Calculations on Ca2TiSiO6 (P4/mmm) (P4/mmm order with 67% unlike pairs) with PET-OMAD-S (machine-learned potential) yield an average volume per atom of 10 Å3/atom. Experiment gives Ca2TiSiO6 (Fm-3m) a volume of 10.17 Å³/atom (diffraction).
With DFT (PBEsol), we obtain for ordered Sn0.5Ge0.5 (P3m1) an average volume per atom of 29 Å3/atom.